DFT results

Task: estimate the MACE-MPA-0 (machine-learned potential) result for DyPdCu₃Au intermetallic [#160].
Answer: cell volume per atom 16 A^3/atom

Q: What does r2SCAN+D3(BJ)-ATM give for C₈H₁₀S₄ [#4]?
A: The cell volume per atom is 11 A^3/atom.

Q: What does MACE-MPA-0 (machine-learned potential) give for In₃GaP₃As [#156]?
A: The cell volume per atom is 26 A^3/atom.

Q: What does MS-B86bl give for Na2Ta2Se3S [P3m1]?
A: The cell volume per atom is 20 A^3/atom.

Task: estimate the r²SCAN result for Ti9Al3C2N [P-3m1] (-1.2% biaxial strain in the (10-10) plane).
Answer: cell volume per atom 14 A^3/atom

Task: estimate the BLYP result for CsRbV2N4 [F-43m].
Answer: cell volume per atom 19 A^3/atom

Task: estimate the GGA-PBEsol result for Sn3Ge5Se2Te6 [Cm].
Answer: cell volume per atom 27 A^3/atom

Experiment gives MgTe (P63mc) a volume of 32.42 Å³/atom (diffraction).
Task: estimate the LDA result for NiAs-type MgTe [#194].
Answer: cell volume per atom 26 A^3/atom

When ZnO (P63mc) is measured, the volume is 11.90 Å³/atom (298 K, diffraction).
Q: What does PET-MAD-S 1.6 (machine-learned potential) give for zinc-blende ZnO?
A: The cell volume per atom is 12 A^3/atom.

Q: What does r²SCAN give for CuSnBi [R-3m] (at 3 GPa)?
A: The cell volume per atom is 23 A^3/atom.

Task: estimate the GGA-PBEsol result for the barium cadmium germanide Ba₃Cd₄Ge₂ [#12].
Answer: cell volume per atom 30 A^3/atom

Task: estimate the GGA-PBEsol result for the lanthanum lithium cadmium arsenide LaLiCdAs₂ [#156].
Answer: cell volume per atom 23 A^3/atom

Task: estimate the HSE result for Sc₂TaFe₂ intermetallic [#65].
Answer: cell volume per atom 17 A^3/atom

When unstrained PbSnO3 (Fd-3m) is measured, the volume is 15.39 Å³/atom (diffraction).
Q: What does rev-vdW-DF2 give for the lead tin oxide PbSnO₃ [#12] ((001) biaxial strain, ε = +0.75%)?
A: The cell volume per atom is 16 A^3/atom.

Task: estimate the PET-OMat-S (machine-learned potential) result for Sc₂HfNiCu₂Al₃ [#38].
Answer: cell volume per atom 16 A^3/atom

When C10H6S2 (P-1) is measured, the volume is 11.80 Å³/atom (298 K, diffraction).
Q: What does rVV10 give for C₁₀H₆S₂ [#2]?
A: The cell volume per atom is 11 A^3/atom.